{"formula": "Er3Ag2Ga9", "sg": "Immm", "xc": "Meep, on r2SCAN", "wire-grid extinction ratio at 365 nm [dB]": 33.9, "wire-grid transmittance at 365 nm [%]": 69}
{"formula": "Ti4ON3", "sg": "Pm-3m", "xc": "r2SCAN+DMFT at 600 K with no U on the anions", "weight of the conductivity under 0.5 eV by DMFT, as a share of the bands' [%]": 86, "daylight transmittance of a metal's 10 nm film by DMFT [%]": 64, "solar absorptance of a flat surface by DMFT [%]": 21.7, "absorption coefficient at 5000 nm by DMFT [per μm]": 69.0, "reflectance at 5000 nm by DMFT [%]": 97, "paramagnet's gap in DMFT's optics [eV]": 0.0}
{"formula": "Pr2NiMnO6", "sg": "P21/c", "xc": "r2SCAN+U", "remark": "without LO-TO splitting", "top optical phonon [cm⁻¹]": 653, "observed": "highest zone-centre phonon = 657 cm⁻¹ (Raman)"}
{"formula": "Sr4HfTi3O12", "sg": "Cmmm, orthorhombic", "xc": "hybrid DFT (HSE06)", "calculated band gap with spin-orbit coupling [eV]": 3.41}
{"formula": "Hg2SnSiP4", "sg": "I-4, tetragonal", "xc": "DFT (r2SCAN)", "density [g/cm³]": 6.00, "energy above competing phases [meV/atom]": 16, "cohesive energy [eV/atom]": 2.86}
{"formula": "MgPdAu4", "sg": "C2/m, monoclinic", "xc": "DFT (r2SCAN)", "net moment [μB per atom]": 0.0}
{"formula": "TbFeGe", "sg": "P4/nmm, tetragonal", "xc": "DFT (r2SCAN)", "energy of formation [eV per atom]": -0.6}
{"formula": "BaSrCeZrO6", "sg": "P21, monoclinic", "xc": "DFT (r2SCAN)", "volume [Å³ per atom]": 15}
{"formula": "Heusler Cu2ZrAl", "sg": "Fm-3m", "xc": "DFT (r2SCAN)", "energy of formation [eV per atom]": -0.4}
{"formula": "BaBi2O4", "sg": "C2/m, monoclinic", "xc": "DFT (r2SCAN)", "volume [Å³ per atom]": 22}
{"formula": "CuAlTeSe", "sg": "Cc, monoclinic", "xc": "r2SCAN's bands fitted to HSE06's (with spin-orbit coupling)", "band gap of the bands used, in HSE06 with spin-orbit coupling [eV]": 2.10}
{"formula": "Mg2CdSe3", "sg": "Cc", "case": "gap: G0W0, wavelength: 193, period: 100, width: 30, height: 150", "xc": "r2SCAN with the gap of G0W0@r2SCAN, with independent particles", "film's refractive index n at 193 nm": 2.81, "film's extinction coefficient k at 193 nm": 1.13}
{"formula": "MgNiGe2O6", "sg": "C2/c", "xc": "r2SCAN+U", "volume [Å³ per atom]": 11}
{"formula": "LiMg3Cu8", "sg": "R3m", "xc": "DFT (r2SCAN)", "phonon-limited resistivity at 300 K along the best direction in r2SCAN, with any correction for spin-orbit coupling [μΩ cm]": 6.85}
{"formula": "spinel Ni2GeO4", "case": "temperature: 300, grain: 50, mass of: O, mass: 4.0", "xc": "Boltzmann equation in r2SCAN+U, with O's mass set to 4", "mean width of the phonons, as a share of their frequency, at 300 K by the Boltzmann equation in r2SCAN+U, with one element's mass changed [%]": 0.45, "share of the lattice thermal conductivity that is tunnelling between modes at 300 K by the Boltzmann equation in r2SCAN+U, with one element's mass changed [%]": 0.71, "share of the heat-carrying phonons' scattering that is by four-phonon collisions at 300 K by the Boltzmann equation in r2SCAN+U, with one element's mass changed [%]": 3.5, "free path beyond which half of the heat is carried at 300 K by the Boltzmann equation in r2SCAN+U, with one element's mass changed [nm]": 222.8}
{"formula": "CaCu5-type LaNi5", "sg": "P6/mmm", "case": "(21-30) surface", "xc": "DFT (r2SCAN)", "surface energy [J/m²]": 1.9}
{"formula": "Zn2PN3", "sg": "Cmc21, orthorhombic", "xc": "Boltzmann equation in r2SCAN", "share of the lattice thermal conductivity that is tunnelling between modes at 300 K by the Boltzmann equation in r2SCAN [%]": 0.64, "ratio of the best direction's lattice thermal conductivity to the worst's at 300 K by the Boltzmann equation in r2SCAN": 1.26, "lattice thermal conductivity in its worst direction at 300 K by the Boltzmann equation in r2SCAN [W/(m K)]": 26.75, "mean width of the phonons, as a share of their frequency, at 300 K by the Boltzmann equation in r2SCAN [%]": 1.06, "mean lattice thermal conductivity in r2SCAN at 300 K [W/(m K)]": 29.96}
{"formula": "CuIn5Se4S4", "sg": "C2, monoclinic", "xc": "hybrid DFT (HSE06)", "net moment [μB per atom]": 0.0}
{"formula": "Y3NiSn2", "sg": "Pnma", "xc": "r2SCAN+rVV10, from the optical spectrum", "plasma energy of the free electrons [eV]": 1.48}
{"formula": "Cd2ZnTe2Se", "sg": "Cmc21, orthorhombic", "xc": "AMSET without the carriers' screening of phonons (r2SCAN's bands fitted to HSE06's, with spin-orbit coupling)", "share of polar phonons in the pure crystal's scattering of electrons at 600 K [%]": 96, "ratio of the best axis's peak power factor with electrons at 600 K by AMSET to the worst axis's at that doping": 1.2, "peak power factor with electrons at 600 K by AMSET along the best axis [μW/(cm K²)]": 5.5, "conductivity with 10¹⁹ electrons per cm³ at 600 K by AMSET [S/cm]": 249, "mobility with 10¹⁹ electrons per cm³ at 600 K by AMSET [cm²/(V s)]": 156}
{"formula": "CuTi2O5", "sg": "C2/c", "xc": "r2SCAN+U", "remark": "without scattering by spins", "lattice thermal conductivity along a at 300 K by the Boltzmann equation in r2SCAN+U [W/(m K)]": 5.09, "lattice thermal conductivity along b at 300 K by the Boltzmann equation in r2SCAN+U [W/(m K)]": 4.85, "lattice thermal conductivity along c at 300 K by the Boltzmann equation in r2SCAN+U [W/(m K)]": 6.69, "lattice thermal conductivity in its best direction at 300 K by the Boltzmann equation in r2SCAN+U [W/(m K)]": 6.70, "mean lattice thermal conductivity with one isotope of each element at 300 K by the Boltzmann equation in r2SCAN+U [W/(m K)]": 5.46}
{"formula": "GSO (Gd2SiO5)", "xc": "Boltzmann equation in the hybrid HSE06", "share of the lattice thermal conductivity that is tunnelling between modes at 300 K by the Boltzmann equation in HSE06 [%]": 27.08, "mean width of the phonons, as a share of their frequency, at 300 K by the Boltzmann equation in HSE06 [%]": 4.08}
{"formula": "Mg2Si2AsP3", "sg": "C2, monoclinic", "case": "temperature: 300", "xc": "DFT (r2SCAN)", "lattice thermal conductivity along c at 300 K by the Boltzmann equation in r2SCAN [W/(m K)]": 20.40}
{"formula": "HfTaAs", "sg": "Pnma, orthorhombic", "xc": "DFT (r2SCAN)", "shear modulus [GPa]": 94, "Young's modulus [GPa]": 240}